Computed values

Formula & Space group & Case & Functional & Remark & Result & experimental value \\
\hline
AuCu₅Sn₆ & #164 & - & PET-OMat-S (machine-learned potential) & - & average volume per atom 20.1 Å³ per atom & - \\
Ge₂SeTe & - & nanosheet, ΔL/L0 = +2% along the in-plane direction orthogonal to a shortest lattice vector, other dimensions clamped & rev-vdW-DF2 & - & electron affinity χ 3.93 eV & - \\
MgZnO₂ & #26 & +4.5% shear, axes [001] and [100] & PW91 & - & computed lowest direct bandgap 2.098 eV & MgZnO2 (alloy, P63mc): band gap = 4.5 eV (film) \\
TiSn₃S₂Se₆ & #156 & - & PBE+D3(BJ) & doubtful: the gap is so narrow that the bands may be inverted & effective mass of electrons 0.75 m_e & - \\
SnSiO4 & C2 & - & LDA & - & computed band gap 2.32 eV & - \\
Al₂PAs & #160 & - & PBE & - & computed lowest direct bandgap 2.249 eV & - \\
HfSnO₄ & #65 & (001)-plane biaxial strain: -0.75% & PW91 & - & computed lowest direct bandgap 2.415 eV & - \\
SnCdO₂ & #99 & at a pressure of 4 GPa & HSE06@PBE & - & computed band gap 0.76 eV & - \\
Ge₃Si & #156 & - & PBE0 & - & computed lowest direct bandgap 1.577 eV & - \\
SnGeSi2O8 & P3m1 & - & PET-OMat-S (machine-learned potential) & - & average volume per atom 20.9 Å³ per atom & - \\
MoNbSe₄ & #187 & at a pressure of 2 GPa & PBE+D3(BJ) & - & average volume per atom 19.6 Å³ per atom & - \\
NaTaS₃ & #160 & at a pressure of 2 GPa & r²SCAN & doubtful & average nearest-neighbor distance ⟨dNN⟩ 2.428 Å & - \\
Sb2SeTe2 & R3m & +1% uniaxial strain along [1-100] & HSE06 & - & computed lowest direct bandgap 0.284 eV & unstrained Sb2SeTe2 (alloy, R-3m): band gap = 0.24 eV (300 K, infrared transmission) \\
LuNi2 Laves phase & Fd-3m & -0.8% uniaxial strain along [001] & PW91 & - & average DOS within approximately ±0.2 eV of the Fermi level 0.671 states/eV per atom & - \\
K2S3 & Cmc21 & +1.5% biaxial strain in the (001) plane & r²SCAN+D3(BJ)-ATM & - & average volume per atom 27.0 Å³ per atom & unstrained K2S3 (Cmc21): volume = 27.08 Å³/atom (diffraction) \\
Ru₇Co & #47 & - & PBE & - & volumetric mass density 11.81 g/cm³; average nearest-neighbor distance ⟨dNN⟩ 2.617 Å; a-axis lattice constant 2.684 Å; lattice constant b 3.766 Å; cell length c 10.66 Å; mean Ru-site bond distance (CN = 12) 2.675 Å & - \\